{"compound": "BiTeCl", "space_group": "P63mc", "method": "rev-vdW-DF2", "V/N [Å³/atom]": 33.0}
{"compound": "Ba2YAlO5", "space_group": "Imma", "method": "SCAN+rVV10", "electron effective mass [m₀]": 0.59}
{"compound": "ScZr2Al", "space_group": "I4/mmm", "method": "TM", "enthalpy of formation [eV/atom]": -0.25}
{"compound": "Sc2CuAgSe4", "space_group": "Cm", "system": "at 6 GPa", "method": "PBEsol", "remark": "doubtful", "static k value": 20.6}
{"compound": "Rb2TlKH4", "space_group": "Cmmm", "method": "r2SCAN", "lowest zone-center optical phonon frequency (negative if imaginary) [cm⁻¹]": -233.5}
{"compound": "Be2CdZnSe2S2", "space_group": "C2", "method": "PET-MAD-S 1.6 (machine-learned potential)", "GH [GPa]": 36.94, "E_VRH [GPa]": 94.62, "Voigt-Reuss-Hill Poisson ratio ν_VRH": 0.281, "polycrystalline longitudinal elastic wave velocity vl [km/s]": 5.222, "transverse acoustic velocity vT in polycrystalline form [km/s]": 2.883, "Debye temperature derived from elastic moduli [K]": 355.2}
{"compound": "TiVC", "space_group": "I-42d", "method": "mBEEF", "electronic density of states near the Fermi level (within about 0.4 eV) [states/eV per atom]": 0.539}
{"compound": "rhombohedral double perovskite Ba2BiSbO6", "system": "on the lattice of Sr2BiSbO6", "method": "PBEsol+U+D3(BJ)", "remark": "without LO-TO splitting", "top zone-centre optical mode [cm⁻¹]": 726}
{"compound": "Ni4Au", "space_group": "R-3m", "system": "at 4 GPa", "method": "r2SCAN", "V/N [Å³/atom]": 12.0}
{"compound": "InGaAl2P3As", "space_group": "Cm", "method": "r2SCAN", "mean bond length at the In site for 4-fold coordination [Å]": 2.559, "mean bond length at the Ga site for 4-fold coordination [Å]": 2.385}
{"compound": "zinc-blende CdS", "space_group": "F-43m", "system": "+1% biaxial strain in the (110) plane", "method": "PET-OMat-S (machine-learned potential)", "V/N [Å³/atom]": 26.4, "measured": "unstrained CdS (F-43m): volume = 24.81 Å³/atom (diffraction)"}
{"compound": "Sn2CGe", "space_group": "P-4m2", "method": "PBEsol", "single-crystal elastic constant C33 [GPa]": 107.8, "single-crystal elastic constant C44 [GPa]": 47.33, "Voigt-Reuss-Hill Poisson ratio ν_VRH": 0.296, "empirical-model Hv [GPa]": 5.654, "polycrystalline longitudinal elastic wave velocity vl [km/s]": 4.564, "transverse acoustic velocity vT in polycrystalline form [km/s]": 2.458}
{"compound": "FrCs2I2Br", "space_group": "Cm", "method": "PBEsol", "remark": "doubtful", "hole effective mass mh* harmonically averaged over directions [m₀]": 1.456}
{"compound": "chalcopyrite zinc tin nitride", "system": "+1% biaxial strain in the (001) plane", "method": "HSE06", "V/N [Å³/atom]": 13.6}
{"compound": "NiAu3", "space_group": "I4/mmm", "method": "HSE06", "calculated band-gap energy [eV]": 0.00}
{"compound": "Mg2Y3In", "space_group": "P-3m1", "method": "r2SCAN", "lattice parameter along the a axis [Å]": 5.347, "length of lattice vector c [Å]": 6.553, "density [g/cm³]": 4.402, "mean nearest-neighbour distance [Å]": 3.217, "mean bond length at the Y site for 8-fold coordination [Å]": 3.276}